Mn2AlN3 (space group No. 8) by r2SCAN+rVV10 -> formation energy -0.87 eV per atom
CoGa3O6 (space group No. 11) by r²SCAN -> formation energy -1.87 eV per atom
B4AsP3 (space group No. 31) by r²SCAN -> formation energy -0.37 eV per atom
La6UN8 (space group Fm-3m) by r²SCAN -> formation energy -1.53 eV per atom
Sc6Ta2C7 (space group Fm-3m) by LDA -> formation energy -0.66 eV per atom
Ta7WSi16 (space group No. 16) by r²SCAN -> formation energy -0.39 eV per atom
NiAl7 (space group No. 225) by r²SCAN -> formation energy -0.10 eV per atom
Sr2Ga2Se5 (space group Pbca) by r2SCAN+rVV10 -> formation energy -1.48 eV per atom
Sn7O8 (space group No. 14) by r²SCAN -> formation energy -1.45 eV per atom
TlCrTeO6 (space group P-31c) by r²SCAN -> formation energy -1.42 eV per atom
Mg14NiSn16SiP32 (space group No. 1) by r2SCANh -> formation energy -0.37 eV per atom
famatinite Cu3SbS4 (space group I-42m) by HSE06+D3 -> formation energy -0.30 eV per atom; vs measured: formation enthalpy -248 kJ/mol, or -0.321 eV/atom (powder, 298 K, EMF)